Computed values

Within HSEsol, B2 TiAu (Pm-3m) (at 7.5 GPa) is found to have a mean density of states in a window of roughly ±0.2 eV centred on EF of 0.499 states/eV per atom, a spin polarisation of the electronic states near the Fermi level of 16.69 % and a maximum spin magnetic moment on a single atom of 0.974 Bohr magnetons. In experiments on TiAu (orthorhombic Pmma) at ambient pressure, the ordered moment is 0.15 μB (for Ti, neutron diffraction).